- Ag2BaGeSSe3 (Cm), [100] axis strained uniaxially by -0.75%: DFT-PBEsol density of states within about 0.2 eV of the Fermi level 0.011 states/eV per atom, energy relative to the unstrained cell 0.132 meV/atom, uniaxial stress, positive in tension -0.187 GPa
- C6H8N2O2 (P2_1/c), -1.2% (001) biaxial strain: HSE06+D3(BJ) mean electron effective mass 2.51 electron masses
- U2Rh2Sn (P4/mbm): DFT (r2SCAN) density of states within about 0.2 eV of the Fermi level 1.299 states/eV per atom, spin polarisation near the Fermi level 50.66 %, largest spin moment on one atom 1.813 μB [expt.: ordered moment = 0.5 μB (single crystal, for U, single-crystal neutron diffraction)]
- BiAg3Se4 (Pmm2): WC (remark: doubtful: it includes the strain energy of another functional's geometry) energy relative to the I-42m order 27.95 meV/atom
- CaCuFeGe2 (I-4m2), -1.2% biaxial strain in the (001) plane: MN15-L (remark: not the ground state) net magnetic moment 0.63 μB per atom
- B1 strontium oxide: rev-vdW-DF2 shear modulus (Hill average) 59.48 GPa, Young's modulus (Hill average) 146.5 GPa, Poisson's ratio (Hill average) 0.232, longitudinal speed of sound in a polycrystal 5.838 km/s, transverse speed of sound in a polycrystal 3.451 km/s, elastic Debye temperature 440.7 K [expt.: shear modulus = 60.7 GPa (240 K, Hill average of single-crystal elastic constants), Young's modulus = 143 GPa (cubic, polycrystal, 293 K), Poisson's ratio = 0.212 (rock salt, single crystal, 300 K, Hill average from single-crystal constants, ultrasonic pulse), longitudinal speed of sound = 5.674 km/s (rock salt, single crystal, 300 K, Hill average from single-crystal constants, ultrasonic pulse), transverse speed of sound = 3.435 km/s (rock salt, single crystal, 298 K, Hill average from single-crystal constants, ultrasonic pulse), Debye temperature = 437.8 K (rock salt, 298 K, from elastic constants, Hill average of single-crystal elastic constants, ultrasonic pulse)]
- GaIn3Ge4O14 (R-3m): DFT-PBEsol hole mass (harmonic mean over directions) 2.202 m_e
- SrRuTeO6 (P312), -2.25% biaxial strain in the (0001) plane: SCAN largest spin moment on one atom 1.490 μB